triclinic CuS2C2O6F6 (P-1) by r2SCAN+D4 => mean atomic volume 12.5 Å^3/atom; vs lab value: volume 13.02 Å³/atom (diffraction)